DFT results

Rb2InGaAs2O (space group Cm), at 2 GPa | DFT (PBEsol) | calculated direct band gap 1.065 eV
monoclinic C$_{10}$Cl$_4$N$_4$S$_4$ (space group P2$_1$/c) | rVV10 | formation energy from the elements 0.05 eV per atom
orthorhombic Fe$_5$CoPt$_4$ (space group Cmmm) | SevenNet-l3i5 (machine-learned potential) (remark: without LO-TO splitting) | highest optical phonon frequency at Γ 255 1/cm
Cu4O3 (space group I41/amd), -1.6% biaxial strain in the (110) plane | DFT (r2SCAN) | largest atomic spin magnetic moment 0.623 Bohr magnetons | strain energy E$_s$ 2.138 meV atom⁻¹ | average in-plane normal stress (+ tensile, − compressive) -1.773 GPa; vs experimental value: Cu4O3 (I41/amd): ordered moment 0.46 μB (for Cu, on Cu²⁺, the only magnetic site, by neutron diffraction, on a natural single crystal)
orthorhombic silver tricyanomethanide (space group Ima2) | AK13 | calculated band gap 3.81 eV
cubic Ti$_3$Ru (space group Fm-3m), P = 10 GPa | SCAN | density of states within about 0.2 eV of the Fermi energy 0.781 states/eV per atom | mean Fermi velocity ⟨v$_F$⟩ 4.074 10⁵ m/s | near-E$_F$ spin polarization -12.21 % | largest atomic spin magnetic moment 1.350 Bohr magnetons
tetragonal Ti$_4$VIn$_3$ (space group I4/mmm), +3% [100] uniaxial strain | SG4 | density of states within about 0.2 eV of the Fermi energy 0.640 states/eV per atom | strain energy E$_s$ 4.887 meV atom⁻¹ | axial stress under uniaxial loading (tensile positive) 3.144 GPa
tetragonal CrMnPt$_4$Al$_2$ (space group P4mm) | hybrid DFT (HSE06) | net magnetic moment μ 0.00 μB per atom
hexagonal V$_3$ZnN$_2$ (space group P6$_3$/mmc) | DFT (r2SCAN) | cell volume per atom 10.6 Å^3/atom
tetragonal Fe$_2$AlSe$_2$ (space group I4/mmm) | revTPSS | net magnetic moment μ 1.14 μB per atom
hexagonal CaAgAs (space group P6$_3$mc) | DFT (r2SCAN) | calculated band gap 0.49 eV
rhombohedral PbSrNBr (space group R3m) | hybrid DFT (HSE06) | calculated direct band gap 2.381 eV | median photon energy hν for optical transitions 5.680 eV
Ni3CuAl2 (space group P3m1), -1.2% biaxial strain in the (11-20) plane | hybrid DFT (HSE06) | calculated band gap 0.00 eV
monoclinic V$_2$TaC$_2$ (space group C2/c) | WC (remark: doubtful: it includes the strain energy of another functional's geometry) | formation energy from the elements -0.60 eV per atom
trigonal V$_2$ZrS$_4$Te$_2$ (space group P-3m1) | DFT-LDA | density of states within about 0.2 eV of the Fermi energy 0.570 states/eV per atom | near-E$_F$ spin polarization 61.34 % | largest atomic spin magnetic moment 1.038 Bohr magnetons
rhombohedral Pb$_4$SrTe$_5$ (space group R-3m), +1.6% biaxial strain parallel to (0001) | DFT-LDA | calculated direct band gap 0.952 eV
rhombohedral NaLiCa$_2$Br$_6$ (space group R3) | HSEsol | calculated band gap 5.67 eV
Bi2Y2Te3S3 (space group Pm) | HSE06+D3 | calculated band gap 1.16 eV
tetragonal ordered Ge$_{0.25}$Si$_{0.75}$ (space group P-4m2), with the lattice vectors of SnSi$_3$ | MACE-MPA-0 (machine-learned potential) | stiffness matrix element C44 42.00 GPa | polycrystalline Poisson's ratio ν (Hill average) 0.168 | longitudinal sound speed in the polycrystalline material 5.893 km/s | v$_t$ (polycrystal) 3.722 km/s | θ$_D$ from the mean sound velocity 422.8 K
TaCoSi (space group R-3m) | DFT (PBEsol) (remark: without LO-TO splitting) | highest optical phonon frequency at Γ 348 1/cm
CdHgSSe (space group P3m1) | hybrid DFT (HSE06) | formation energy from the elements -0.49 eV per atom
1T-niobium disulfide (space group P-3m1), -0.5% [0001] uniaxial strain | rev-vdW-DF2 | cell volume per atom 18.8 Å^3/atom
hexagonal LiZr$_3$C$_2$ (space group P6$_3$/mmc) | PET-OMat-S (machine-learned potential) | Hill shear modulus 32.28 GPa | Young's modulus (Voigt–Reuss–Hill average) 82.88 GPa | stiffness matrix element C11 213.8 GPa | stiffness matrix element C12 57.28 GPa | stiffness matrix element C13 22.92 GPa | stiffness matrix element C33 59.89 GPa
trigonal AlBN$_2$ (space group P3m1) | DFT (PBEsol) | orientationally averaged effective hole mass (harmonic average) 0.836 m0 | Hill shear modulus 141.8 GPa | Young's modulus (Voigt–Reuss–Hill average) 358.5 GPa | stiffness matrix element C11 435.8 GPa | stiffness matrix element C12 162.2 GPa
cubic VMnFeAl (space group F-43m) | DFT (PBEsol) | net magnetic moment μ 0.24 μB per atom; vs experimental value: saturation moment per atom 0.21 μB (quaternary Heusler with Fe/Mn disorder, 3 K, isothermal magnetization)
trigonal ordered NbSe$_{0.75}$S$_{1.25}$ (space group P3m1) | OFR2 (remark: doubtful: it includes the strain energy of another functional's geometry) | ΔE relative to the Cm ordered structure (58% unlike pairs) 1.755 meV atom⁻¹
trigonal Al$_6$Se$_5$S (space group P3m1), +3% biaxial strain parallel to (0001) | EV93 | m$_e$* 0.53 m0
Pt4CoCuAl6 (space group I4/mmm), +1% biaxial strain in the (001) plane | PET-OMAD-S (machine-learned potential) | strain energy E$_s$ 0.999 meV atom⁻¹ | average in-plane normal stress (+ tensile, − compressive) 1.245 GPa
rhombohedral B$_2$Al$_3$N$_3$P$_2$ (space group R3m) | DFT (r2SCAN) | cell volume per atom 11.4 Å^3/atom
monoclinic AgCNS, +6.75% shear, axes [100] and [010] | DFT (r2SCAN) | orientationally averaged effective hole mass (harmonic average) 1.400 m0 | strain energy E$_s$ 3.807 meV atom⁻¹ | tangential stress 1.002 GPa
Hf2Ir2Co2InGa (space group P-4m2), +2% biaxial strain in the (001) plane, other dimensions held | DFT (r2SCAN) | density of states within about 0.2 eV of the Fermi energy 0.611 states/eV per atom | average in-plane normal stress (+ tensile, − compressive) 8.180 GPa
rhombohedral W$_3$VCrN$_5$ (space group R3m), with the lattice vectors of Nb$_3$VCrN$_5$ | DFT (PBEsol) | density of states within about 0.2 eV of the Fermi energy 0.459 states/eV per atom